Simulation summary

Formula; Symmetry; Case; observed; Theory; Remark; Formation energy [eV/atom]
Fe2Rh5Pt; I4/mmm; -; -; OFR2; doubtful: it includes the strain energy of another functional's geometry; -0.07
O6 Ti2 Zr1; P3̄m1, no. 164; -; -; r2SCAN meta-GGA; -; -3.29
C1 Ge2 Si2; Imm2, no. 44; -; -; TM; doubtful: it includes the strain energy of another functional's geometry; 0.36
Al5 Co4 W1; P4/mmm, no. 123; -; -; DFT-LDA; doubtful: it includes the strain energy of another functional's geometry; -0.50
WMo7; Fm-3m; -; -; MACE-MPA-0 (machine-learned potential); -; 0.43
Ag5 O4 S1 Sb1; P4/nmm, no. 129; -; -; GGA-PBEsol; doubtful: two programs disagree under PBEsol; -0.43
K1 Sn1 Te2; I4/mcm, no. 140; -; -; optB86b-vdW; doubtful: it includes the strain energy of another functional's geometry; -0.59
TiNi2B4; Immm; -; -; GGA-PBEsol; -; -0.62
C1 Nb6; P3̄1m, no. 162; -; -; MS-PBEl; -; 0.00
ordered Rb₀.₄Na₀.₆Br; C2/m, no. 12; -; -; DFT-LDA; doubtful: it includes the strain energy of another functional's geometry; -1.85
As1 F3 S1; Pnma, no. 62; -; -; r2SCAN+D3(BJ); -; -0.80
ordered Hf₀.₅Ti₀.₅Ir₂Zn; I4mm, no. 107; -; -; r2SCAN meta-GGA; -; -0.76
Ge1 I6 Mn2; C2/m, no. 12; -; -; r2SCAN+rVV10; -; -0.93
Se2 Ta1 Te2 Zr1; P3̄m1, no. 164; -; -; OFR2; doubtful: it includes the strain energy of another functional's geometry; -0.92
La2YAlO6; I4/m; -; -; RPA@r2SCAN; -; -3.59
Co2 Ir1 Ni2; C2/m, no. 12; -; -; PET-OMat-S (machine-learned potential); -; 0.03
ordered SrCd₀.₅Zn₀.₅OTe; P3m1, no. 156; -; -; LAK; -; -1.76
Mg7 Pb1; P6̄m2, no. 187; -; -; SCAN; -; -0.06
C8Br8O2Te2; P-1; -; -; MACE-MPA-0 (machine-learned potential); doubtful: it includes the strain energy of another functional's geometry; 0.03
Al1 Co1 Ir1 Ti1; P4₂22, no. 93; -; -; r2SCAN meta-GGA; -; -0.83
As1 Cu3 Se4; P4̄3m, no. 215; -; As1 Cu3 Se4 (I-42m): formation enthalpy -150 kJ/mol (at 298 K, by electromotive force measurements); MACE-MPA-0 (machine-learned potential); -; -0.15
Co2 Ge3 Rh1 Sc3; Amm2, no. 38; -; -; vdW-DF-cx; doubtful: it includes the strain energy of another functional's geometry; -0.83
CsCl-type LaIn; Pm-3m; -; -; RPA@r2SCAN; -; -0.55
ordered Mg₀.₅Zn₁.₅NiSi; P3m1, no. 156; -; -; PET-OMat-S (machine-learned potential); -; -0.24
Cu6 Lu1 Se8; Fm3̄m, no. 225; -; -; r2SCAN meta-GGA; -; -0.34
Ag4 Ca2 Ga3 Mg1; P4̄m2, no. 115; -; -; r2SCAN+SOC; -; -0.29
Ag3Zn2F7; I4/mmm; -; -; r2SCAN meta-GGA; -; -1.85
Ag2 Ga2 Mg1 Y2; P1, no. 1; P1 atomic arrangement; -; HSE06 hybrid DFT; doubtful: it includes the strain energy of another functional's geometry; -0.40
CrFeH; Pmma; -; -; r2SCAN meta-GGA; -; 0.31
Al2 B1 Ga1 P4; Imm2, no. 44; -; -; PET-OMat-S (machine-learned potential); -; -0.05
Mo4 Ta3; R3m, no. 160; -; -; SevenNet-0 (machine-learned potential); -; -0.23
Al3 Co2 Ti3; P6̄2m, no. 189; -; -; PET-OMat-S (machine-learned potential); -; -0.46